Computed values

According to r²SCAN+rVV10, Ga2PdTe4 (C2/m, monoclinic) (non-spin-polarized) has a computed VBM–CBM gap of 0.0 eV.

Measurements on MgGa2S4 (C2/c) find a volume of 20.81 Å³/atom (diffraction). According to r²SCANh, MgGa2S4 (magnesium gallium sulfide) (I-4, tetragonal) has a volume of 22 Å3/atom.

At the r2SCAN meta-GGA level, CaBi2TeSe3 (Pm) shows a volume of 31 Å3/atom.

According to GGA-PBEsol, Zr3Hf4N (P6322, hexagonal) has a volume of 20 Å3/atom.

At the r²SCAN+U level, ZrCr2NiO6 (P2/c, monoclinic) shows a formation energy per atom of -2.5 eV atom⁻¹.

At the HSE06 hybrid DFT level, Zr3InF13 (P-3m1, trigonal) shows a computed minimum direct band gap of 4.37 eV.

Measurements on Al2SiO5 (P-1) find a formation enthalpy of -2594 kJ/mol (298 K, NIST-JANAF thermochemical tables). According to r2SCAN meta-GGA, kyanite (Al2SiO5) (P-1) has a formation energy per atom of -3.2 eV atom⁻¹.

At the r2SCAN meta-GGA level, Al12V3Ta (P42/mnm, tetragonal) shows a G of 111.8 GPa and a modulus of elasticity in tension of 263 GPa.

According to r2SCAN meta-GGA, Ta5LaN4 (Pmmm, orthorhombic) has a formation energy per atom of -1.1 eV atom⁻¹.

According to DD-r²SCANH with spin-orbit coupling, anti-Ruddlesden–Popper Ca4As2O (I4/mmm) has a computed VBM–CBM gap of 2.2 eV.

Experimentally, Zn0.75Mg0.25S (alloy, P63mc) has a band gap of 3.95 eV (film, 300 K, optical transmission). At the HSE06 hybrid DFT level, Zn3MgS4 (C2, monoclinic) shows a computed VBM–CBM gap of 3.0 eV.

According to r2SCAN meta-GGA, CrMo2V (R-3m, rhombohedral) has a mass density of 8.54 g cm⁻³, an energy above the convex hull of competing phases of 103 meV atom⁻¹, an E_coh of 4.85 eV atom⁻¹ and a total DOS at the Fermi energy of 0.37 per eV per atom.